[DFT (PBE)] PtS (P42/mmc): volume = 19.0 Å³/atom; vs observed: volume = 18.36 Å³/atom (diffraction)
[GFN1-xTB (tight binding)] In2GaN3 (P-3m1, #164): lowest optical phonon at the zone centre (negative if imaginary) = 94.21 cm⁻¹
[spline MEAM (force field)] α-Ti (P63/mmc): shear modulus (Hill average) = 47.98 GPa, Young's modulus (Hill average) = 126.1 GPa, elastic constant C11 = 175.6 GPa, elastic constant C12 = 97.03 GPa, elastic constant C13 = 74.27 GPa, elastic constant C33 = 176.1 GPa; vs observed: shear modulus = 44.8 GPa (99.0% Ti), Young's modulus = 107 GPa (α (hcp), 298 K), C11 = 162.4 GPa (hcp, single crystal, 298 K), C12 = 92 GPa (hcp, single crystal, 298 K), C13 = 69 GPa (hcp alpha, single crystal, ultrasonic), C33 = 181 GPa (hcp alpha, single crystal, ultrasonic)
[PBEsol+D3(BJ)] dimercury dichloride (I4/mmm, #139) (remark: doubtful: it relaxed to a cell whose proportions differ from the given one's by over 8%): volume = 22.6 Å³/atom; vs observed: volume = 27.35 Å³/atom (diffraction)
[PBE+U] FeZnMn4O8 (F-43m, #216): volume = 11.4 Å³/atom
[DFT (PBE)] chalcopyrite lithium selenogallate: lowest optical phonon at the zone centre (negative if imaginary) = 71.79 cm⁻¹
[MS2] LuSbO3 (R-3) (remark: doubtful): hole mass (harmonic mean over directions) = 3.157 m_e
[revPBE] ordered W0.8Mo0.2N (Cm, #8): volume = 10.4 Å³/atom
[HSE06@PBE] Mg2PBr (R3m, #160), biaxially strained by -3% in the (11-20) plane: calculated smallest direct gap = 1.031 eV
[PBE+D3(BJ)] ScSb3STe5 (R3m, #160): mean electron effective mass = 0.22 m_e
[DFT (PBE)] Mn2SnMoO7 (Cm, #8): mean electron effective mass = 1.64 m_e
[DFT (PBE)] SnGeTi2O8 (Pmmm, #47), +1.6% axial strain along [001] at fixed cross-section: calculated smallest direct gap = 1.246 eV
[r2SCAN+rVV10] B2NP (P-6m2, #187): volume = 12.4 Å³/atom
[DFT (PBE)] Ru2Rh3Co3 (P3m1, #156), biaxially strained by +3% in the (0001) plane: net magnetic moment = 0.80 μB/atom
[DFT (PBEsol)] V3Se4 (C2/m, #12), biaxially strained by +1% in the (001) plane: net magnetic moment = 0.28 μB/atom
[DFT (PBEsol)] ScAlPAs (Pmm2): formation energy = -0.61 eV/atom
[DFT (PBE)] ordered Sn0.5Si0.5O2 (I-4, #82): volume = 18.5 Å³/atom
[DFT (PBEsol)] ordered Mg0.2Zn0.8O (I-4, #82), (001) biaxial strain, ε∥ = +2%, ε⊥ = 0: mean distance to the nearest neighbour = 1.998 Å, shortest distance from Zn to its first shell of neighbours = 1.998 Å, longest distance from Zn to its first shell of neighbours = 2.005 Å
[DFT (PBEsol)] Li3SbTe4 (Pm-3m, #221): density of states within about 0.2 eV of the Fermi level = 0.583 states/eV per atom
[rev-vdW-DF2] NbMo3S7Se (Pm, #6), biaxially strained by -3% in the (001) plane: density of states within about 0.4 eV of the Fermi level = 0.352 states/eV per atom, energy relative to the unstrained cell = 28.42 meV/atom, mean in-plane stress, positive in tension = -8.294 GPa
[PBE+D4] cupric sulfide (P4_2/mmc, #131): density of states within about 0.2 eV of the Fermi level = 0.389 states/eV per atom, mean Fermi velocity = 6.209 10⁵ m/s
[DFT (PBE)] cobalt disulfide (Pa-3, #205): net magnetic moment = 0.30 μB/atom; vs observed: saturation moment per atom = 0.3 μB (pyrite)
[PBE+D3(BJ)] HfZrS2Se2 (P-3m1, #164): lattice constant a = 3.664 Å, lattice constant c = 11.83 Å, density = 5.939 g/cm³, mean distance to the nearest neighbour = 2.611 Å
[DFT (PBE)] ordered Al1.5Ga0.5S3 (R3, #146): mean electron effective mass = 0.72 m_e
[PET-MAD-S 1.6 (machine-learned potential)] Ti3Al5 (Pmmm): volume = 15.8 Å³/atom
[DFT (PBEsol)] ordered Sn0.5Ge0.5C7 (P-4m2, #115): formation energy = 1.03 eV/atom
[optB88-vdW] Pt2ZrGeN4 (Cm): density of states within about 0.2 eV of the Fermi level = 0.545 states/eV per atom
[PET-MAD-S 1.6 (machine-learned potential)] Nb3WO8 (P2/m, #10) (remark: without LO-TO splitting): highest zone-center phonon frequency = 692 cm-1
[PW91+U] nickel dibromide, two-dimensional structure: electron affinity = 4.50 eV
[HSE06@PBE] Ga3PAs2 (Cm, #8): calculated band gap = 1.32 eV
[DFT (PBE)] InSbTe3 (C2, #5), lattice fixed to that of BiSbTe3: density of states within about 0.2 eV of the Fermi level = 0.261 states/eV per atom
[DFT (LDA)] NbCrN2 (P4/mmm, #123), under uniaxial strain of -1.5% in the [100] direction: net magnetic moment = 0.56 μB/atom